Computed values

With DFT (PBEsol), we obtain for TiCuPtAl (No. 99) a volumetric mass density of 9.949 g/cm³, an average nearest-neighbor distance of 2.582 Å, an a of 2.847 Å, a c-axis lattice parameter of 6.868 Å and a Cu-site bond length averaged over the 14 nearest neighbours of 2.786 Å.

With DFT (PBE), we obtain for InGa<sub>2</sub>BN<sub>4</sub> (No. 156) a volumetric mass density of 5.861 g/cm³, an average nearest-neighbor distance of 1.840 Å, an a of 3.168 Å, a c-axis lattice parameter of 10.47 Å and a B-site bond length averaged over the 4 nearest neighbours of 1.799 Å.

With DFT (PBE), we obtain for L12 CuAu<sub>3</sub> a volumetric mass density of 16.19 g/cm³, an average nearest-neighbor distance of 2.874 Å, an a of 4.064 Å and a Cu-site bond length averaged over the 12 nearest neighbours of 2.874 Å. Experimentally, CuAu3 (Pm-3m) has a = 3.98 Å (diffraction).

With DFT (PBEsol), we obtain for SnWO5 (Amm2) a volumetric mass density of 6.490 g/cm³, an average nearest-neighbor distance of 1.897 Å, an a of 3.808 Å, a unit-cell edge length b of 3.793 Å, a c-axis lattice parameter of 13.55 Å and a Sn-site bond length averaged over the 5 nearest neighbours of 2.019 Å.

With PBE+D3(BJ), we obtain for AgGaSeTe (No. 160) a volumetric mass density of 6.440 g/cm³, an average nearest-neighbor distance of 2.570 Å, an a of 3.671 Å, a c-axis lattice parameter of 25.47 Å and an Ag-site bond length averaged over the 4 nearest neighbours of 2.734 Å.

With r2SCAN meta-GGA, we obtain for LaLuSc<sub>2</sub>O<sub>6</sub> (No. 121) a volumetric mass density of 6.582 g/cm³, an average nearest-neighbor distance of 2.121 Å, an a of 5.609 Å, a c-axis lattice parameter of 8.016 Å and a Sc-site bond length averaged over the 6 nearest neighbours of 2.062 Å.

Calculations on SrZrO<sub>2</sub>Se (No. 123) with DFT (PBEsol) yield a volumetric mass density of 5.165 g/cm³, an average nearest-neighbor distance of 2.376 Å, an a of 4.167 Å, a c-axis lattice parameter of 5.366 Å and a Se-site bond length averaged over the 2 nearest neighbours of 2.683 Å.

Calculations on ordered Sn<sub>0.75</sub>Si<sub>0.25</sub> (No. 156) with DFT (PBEsol) yield a volumetric mass density of 5.196 g/cm³, an average nearest-neighbor distance of 2.659 Å, an a of 4.406 Å, a c-axis lattice parameter of 7.302 Å and a Sn-site bond length averaged over the 4 nearest neighbours of 2.736 Å.

With DFT (PBE), we obtain for ordered Mg<sub>0.25</sub>Zn<sub>0.75</sub>O (No. 26) (Pmc21 order with 33% unlike pairs) a volumetric mass density of 4.783 g/cm³, an average nearest-neighbor distance of 1.995 Å, an a of 3.296 Å, a unit-cell edge length b of 11.37 Å and a c-axis lattice parameter of 5.270 Å.

Calculations on CO<sub>2</sub> (No. 20) with DFT (PBE) yield a volumetric mass density of 2.991 g/cm³, an average nearest-neighbor distance of 1.392 Å, an a of 3.941 Å, a unit-cell edge length b of 7.230 Å, a c-axis lattice parameter of 6.859 Å and a C-site bond length averaged over the 4 nearest neighbours of 1.401 Å. When CO2 (solid, Pa-3) is measured, the density is 1.6 g/cm³.

Calculations on IrCu (No. 166) with DFT (PBEsol) yield a volumetric mass density of 16.38 g/cm³, an average nearest-neighbor distance of 2.610 Å, an a of 2.665 Å, a c-axis lattice parameter of 12.65 Å and an Ir-site bond length averaged over the 12 nearest neighbours of 2.638 Å.

Calculations on TiMoSe<sub>4</sub> (No. 164) with rev-vdW-DF2 yield a volumetric mass density of 6.156 g/cm³, an average nearest-neighbor distance of 2.552 Å, an a of 3.414 Å, a c-axis lattice parameter of 12.29 Å and a Mo-site bond length averaged over the 6 nearest neighbours of 2.569 Å.

Calculations on TaC (No. 186) with DFT (PBEsol) yield a volumetric mass density of 11.64 g/cm³, an average nearest-neighbor distance of 2.071 Å, an a of 3.410 Å, a c-axis lattice parameter of 16.39 Å and a Ta-site bond length averaged over the 4 nearest neighbours of 2.076 Å. When TaC (Fm-3m) is measured, the density is 14.48 g/cm³ (theoretical density).

With DFT (PBEsol), we obtain for GeHfCSn (P3m1) a volumetric mass density of 8.252 g/cm³, an average nearest-neighbor distance of 2.251 Å, an a of 3.390 Å, a c-axis lattice parameter of 7.721 Å and a mean radius of the first coordination shell around the hafnium site of 2.103 Å.

With PBE+D3(BJ), we obtain for BiVP<sub>2</sub>Br<sub>2</sub> (No. 187) a volumetric mass density of 5.613 g/cm³, an average nearest-neighbor distance of 2.672 Å, an a of 3.627 Å, a c-axis lattice parameter of 12.51 Å and a Bi-site bond length averaged over the 6 nearest neighbours of 3.055 Å.

With DFT (PBEsol), we obtain for PbZn<sub>5</sub>Se<sub>3</sub>Te<sub>3</sub> (No. 156) a volumetric mass density of 5.891 g/cm³, an average nearest-neighbor distance of 2.552 Å, an a of 4.127 Å, a c-axis lattice parameter of 22.05 Å and a Pb-site bond length averaged over the 4 nearest neighbours of 3.098 Å.

With PBE+D3(BJ), we obtain for TaMo2ReS8 (Imm2) a volumetric mass density of 6.454 g/cm³, an average nearest-neighbor distance of 2.400 Å, an a of 3.164 Å, a unit-cell edge length b of 24.21 Å, a c-axis lattice parameter of 5.479 Å and a Ta-site bond length averaged over the 6 nearest neighbours of 2.440 Å.

Calculations on PdAuAg<sub>6</sub>In<sub>4</sub> (No. 8) with DFT (PBEsol) yield a volumetric mass density of 10.86 g/cm³, an average nearest-neighbor distance of 2.857 Å, an a of 10.11 Å, a unit-cell edge length b of 9.630 Å, a c-axis lattice parameter of 5.090 Å and a ∠(a, c) of the conventional cell of 119.5 °.

Calculations on MnCoNiAl (P4mm) with DFT (PBEsol) yield a volumetric mass density of 7.191 g/cm³, an average nearest-neighbor distance of 2.456 Å, an a of 2.880 Å, a c-axis lattice parameter of 5.554 Å and a Mn-site bond length averaged over the 14 nearest neighbours of 2.625 Å.

With DFT (PBEsol), we obtain for L12 Pt<sub>3</sub>Ga a volumetric mass density of 18.44 g/cm³, an average nearest-neighbor distance of 2.752 Å, an a of 3.893 Å and a Ga-site bond length averaged over the 12 nearest neighbours of 2.752 Å. Experimentally, Pt3Ga (Pm-3m) has a = 3.892 Å (γ', AuCu3 type).

With DFT (PBEsol), we obtain for Fe<sub>2</sub>CoMn<sub>2</sub> (No. 107) a volumetric mass density of 8.537 g/cm³, an average nearest-neighbor distance of 2.399 Å, an a of 2.772 Å, a c-axis lattice parameter of 14.21 Å and a Mn-site bond length averaged over the 10 nearest neighbours of 2.495 Å.

Calculations on CsGeI3 (R3m) with DFT (PBE) yield a volumetric mass density of 4.307 g/cm³, an average nearest-neighbor distance of 3.086 Å, an a of 8.500 Å, a c-axis lattice parameter of 10.84 Å and a mean radius of the first coordination shell around the iodine site of 2.795 Å. When it is measured, a = 8.358, c = 10.61 Å (293 K, diffraction).

With DFT (PBE), we obtain for ordered MnCo<sub>2</sub>In<sub>0.5</sub>Al<sub>0.5</sub> (No. 166) a volumetric mass density of 8.126 g/cm³, an average nearest-neighbor distance of 2.441 Å, an a of 4.118 Å, a c-axis lattice parameter of 20.35 Å and a Mn-site bond length averaged over the 14 nearest neighbours of 2.697 Å.

Calculations on NaMnF3 (Pm-3m) with DFT (PBEsol) yield a volumetric mass density of 3.226 g/cm³, an average nearest-neighbor distance of 2.225 Å, an a of 4.110 Å and a Na-site bond length averaged over the 12 nearest neighbours of 2.906 Å. When NaMnF3 (Pnma) is measured, the density is 3.508 g/cm³ (X-ray density).

With DFT (PBE), we obtain for TiNbO4 (Cmmm) a volumetric mass density of 4.997 g/cm³, an average nearest-neighbor distance of 2.003 Å, an a of 6.682 Å, a unit-cell edge length b of 6.824 Å, a c-axis lattice parameter of 2.984 Å and a Ti-site bond length averaged over the 6 nearest neighbours of 1.996 Å.

Calculations on TaNiIn2 (I4/mmm) with DFT (PBEsol) yield a volumetric mass density of 11.19 g/cm³, an average nearest-neighbor distance of 2.853 Å, an a of 4.035 Å, a c-axis lattice parameter of 8.557 Å and an In-site bond length averaged over the 12 nearest neighbours of 2.911 Å.

With DFT (PBE), we obtain for CuSe (No. 186) a volumetric mass density of 5.660 g/cm³, an average nearest-neighbor distance of 2.383 Å, an a of 3.812 Å, a c-axis lattice parameter of 6.646 Å and a shortest Cu nearest-neighbor distance of 2.383 Å. As measured, CuSe (klockmannite, P63/mmc) has a density of 6.122 g/cm³ (298 K, X-ray density).

With DFT (PBEsol), we obtain for CoAl<sub>3</sub> (No. 166) a volumetric mass density of 4.139 g/cm³, an average nearest-neighbor distance of 2.516 Å, an a of 2.805 Å, a c-axis lattice parameter of 24.71 Å and a Co-site bond length averaged over the 6 nearest neighbours of 2.419 Å.

Calculations on ordered Cd<sub>0.5</sub>Zn<sub>0.5</sub>SnO<sub>2</sub> (No. 99) with r2SCAN+rVV10 yield a volumetric mass density of 6.691 g/cm³, an average nearest-neighbor distance of 2.132 Å, an a of 3.902 Å, a c-axis lattice parameter of 7.809 Å and a Cd-site bond length averaged over the 4 nearest neighbours of 2.209 Å.

Calculations on GaBSb<sub>2</sub> (No. 115) with r2SCAN meta-GGA yield a volumetric mass density of 5.798 g/cm³, an average nearest-neighbor distance of 2.420 Å, an a of 3.996 Å, a c-axis lattice parameter of 5.810 Å and a Sb-site bond length averaged over the 4 nearest neighbours of 2.475 Å.

With DFT (PBE), we obtain for La4CdOS6 (P6_3mc) a volumetric mass density of 5.308 g/cm³, an average nearest-neighbor distance of 2.595 Å, an a of 9.537 Å, a c-axis lattice parameter of 6.960 Å and a Cd-site bond length averaged over the 3 nearest neighbours of 2.658 Å.

Calculations on NbSiC2 (P63mc) with DFT (PBEsol) yield a volumetric mass density of 4.956 g/cm³, an average nearest-neighbor distance of 1.955 Å, an a of 3.186 Å, a c-axis lattice parameter of 11.05 Å and a Nb-site bond length averaged over the 4 nearest neighbours of 2.069 Å.